Computed values

Crystal  Symmetry  System  Functional  Volume [Å³/atom]  experimental value
nickeline (NiAs)  #194  +2.25% biaxial strain in the (0001) plane  PBEsol  14.2  unstrained NiAs (P63/mmc): volume 14.07 Å³/atom (diffraction)
Mg4Rh2PtAu  #166  -0.5% biaxial strain in the (0001) plane  r2SCAN  15.2  -
KTl3I4  #65  -  PBEsol  41.4  -
Ba5Ga5Si  #187  -  PBEsol  29.1  -
HfTiNi2Si2  #38  +1.5% biaxial strain in the (001) plane  r2SCAN  14.6  -
Pb4SnS5  R-3m  -  PBEsol  25.3  -
Sn4Ge4SeSTe6  #2  -  PET-MAD-S 1.6 (machine-learned potential)  28.2  -
Ga4Al3Sb2As5  #160  -  PET-OMAD-S (machine-learned potential)  24.5  -
BaMgSn2O6  R3  -  MACE-MPA-0 (machine-learned potential)  13.7  -
HfZr2Pt4Ge2Si2  #71  -  PBEsol  16.3  -
Y3Ta2N5O2  #139  at 15 GPa  HSE06  12.4  -
Ru2TaVO8  Imm2  +1.2% biaxial strain in the (010) plane  r2SCAN  10.7  -
Pr2O2Te  #164  -  MACE-MPA-0 (machine-learned potential)  22.2  Pr2O2Te (I4/mmm): volume 21.16 Å³/atom (diffraction)
BaB2HfO6  #148  -  WC  12.9  BaB2HfO6 (R3c): volume 13.00 Å³/atom (295 K, diffraction)
Sn3Ge12Pb  P3m1  +0.5% uniaxial strain along [11-20]  PBEsol  26.1  -
LiAsO2  P4/nmm  -  MACE-MPA-0+D3(BJ) (machine-learned potential)  11.4  -
RbSc2TlSe4  #187  -  PBEsol  25.8  -
SrLa2Te2F4  #139  +2% uniaxial strain along [001]  HSE06  21.3  -
FeSbSe  #14  +2.4% biaxial strain in the (001) plane  HSE06  18.3  -
HgGaSbS  #160  -  PBEsol  27.0  -
NbVMo4  #11  -1.2% biaxial strain in the (001) plane  PET-OMAD-S (machine-learned potential)  15.1  -
CoTi2S4  #12  at 2 GPa  r2SCAN  15.3  -
Sn2SiSe3S  Cm  Cm order with 56% unlike pairs  PBEsol  27.9  -
Ti3NbSiC2  #63  -  r²SCAN+SOC  12.9  -